When Co₂C (dicobalt carbide) (Pnnm, no. 58) (uniaxial strain ∥ [100]: -0.75%) is calculated with DFT-r2SCAN, the volume is 8.9 Å^3/atom. Measurements on unstrained Co2C (Pnnm) find a volume of 9.38 Å³/atom (diffraction).
When Pd₇Al (I4/mmm, no. 139) is calculated with DFT-r2SCAN, the volume is 14.7 Å^3/atom.
We ran DFT-r2SCAN on polydymite (trinickel tetrasulfide) and found that its cell length a is 9.386 angstrom, its calculated density is 4.888 g/cm³, its average nearest-neighbor distance ⟨dNN⟩ is 2.196 angstrom, its min. S–1NN distance is 2.166 angstrom and its distance from S to its farthest first-shell neighbor is 2.272 angstrom. As measured, it has a = 9.47 Å (cF56) and a density of 4.7458 g/cm³ (300 K).
When Li₂CdSiS₂Te₂ (C2, no. 5) is calculated with SG4, the electron effective mass m* is 0.21 m₀.
When W₅Mo₄ (I4/mmm, no. 139) (uniaxial strain ∥ [110]: +1.5%) is calculated with DFT-r2SCAN, the volume is 15.9 Å^3/atom.
When C₁₆H₈N₂ (P1̄, no. 2) (pressurized to 3 GPa) is calculated with DD-r2SCANH, the computed electronic band gap is 2.44 eV.
When RhAl5 (P4/mmm) is calculated with DFT-r2SCAN, the volume is 15.2 Å^3/atom.
When MgBe₂Zn₂S₅ (R3m, no. 160) (under biaxial strain of -3% in the (101̄0) plane, other dimensions fixed) is calculated with DFT-r2SCAN, the directionally averaged hole effective mass (harmonic mean) is 0.560 m₀, the energy relative to the unstrained structure is 21.82 meV/atom and the mean in-plane normal stress in the tension-positive convention is -6.709 GPa.
When Ca₂LaPO₆ (P2₁/c, no. 14) is calculated with DFT-r2SCAN, the average of the 6 shortest interatomic distances from the P site is 1.736 angstrom.
When CS2 (P42/mnm) (+2.25% biaxial strain in the (001) plane) is calculated with DFT (LDA), the minimum optical phonon frequency ω_min at the Γ point (imaginary modes negative) is 34.30 1/cm.
When CoPt₄Ni₂Cu (P4mm, no. 99) is calculated with optB86b-vdW, the density of electronic states g(E) within roughly 0.2 eV on either side of the Fermi level is 1.172 states/eV per atom, the spin polarization ratio near the Fermi energy is -42.43 % and the maximum local spin moment is 1.866 Bohr magnetons.
We ran DFT (LDA) on SrTaNiAs₂ (I4̄m2, no. 119) and found that its density of electronic states g(E) within roughly 0.2 eV on either side of the Fermi level is 0.856 states/eV per atom.
We ran optB88-vdW on NpSb (neptunium monoantimonide) (Fm3̄m, no. 225) and found that its computed electronic band gap is 0.00 eV.
When Pb₂HgZnSe₄ (Pm, no. 6) is calculated with DFT-HSE06, the computed min. direct gap is 1.990 eV and the directionally averaged hole effective mass (harmonic mean) is 0.565 m₀.
We ran DFT (LDA) on Rb₂CaHgF₆ (Fm3̄m, no. 225) and found that its elastic constant C12 is 39.96 GPa.
We ran DFT-PBEsol on FeCo₅Al₂ (I4/mmm, no. 139) and found that its total magnetic moment per atom is 1.10 μB/atom.
When LiTaTe₂ (P6₃/mmc, no. 194) is calculated with HSE06@PBE, the computed min. direct gap is 1.326 eV.
We ran PBEsol+D3 on Li₅AgSe₄ (C2/m, no. 12) and found that its volume is 21.3 Å^3/atom.
When Fr₄CdP₂ (R3̄m, no. 166) is calculated with DFT-PBEsol, the volume is 45.0 Å^3/atom.
We ran PBEsol+DMFT on Mn₂Ir₅Rh₅ (Pmmm, no. 47) (+3% shear deformation between [010] and [100]) and found that its maximum long-time d-shell magnetic moment in the paramagnetic phase is 2.744 Bohr magnetons and its largest instantaneous d-electron local moment is 3.168 Bohr magnetons.
When ZrNi2SiGe (I4mm) is calculated with vdW-DF-C09, the density of electronic states g(E) within roughly 0.4 eV on either side of the Fermi level is 0.634 states/eV per atom.
We ran DFT-PBEsol on Na₂In₂S₃Te (C2, no. 5) (same cell size and shape as Ag₂In₂S₃Te) and found that its directionally averaged hole effective mass (harmonic mean) is 0.551 m₀.
We ran DFT-r2SCAN on IrNiCu₂ (C2/m, no. 12) and found that its cell length a is 8.604 angstrom, its lattice parameter b is 2.566 angstrom, its lattice parameter c is 4.434 angstrom, its calculated density is 13.06 g/cm³, its average nearest-neighbor distance ⟨dNN⟩ is 2.535 angstrom and its conventional-cell β is 101.0 deg.
We ran DFT-PBEsol on yttrium monoaluminate perovskite and found that its directionally averaged hole effective mass (harmonic mean) is 1.013 m₀.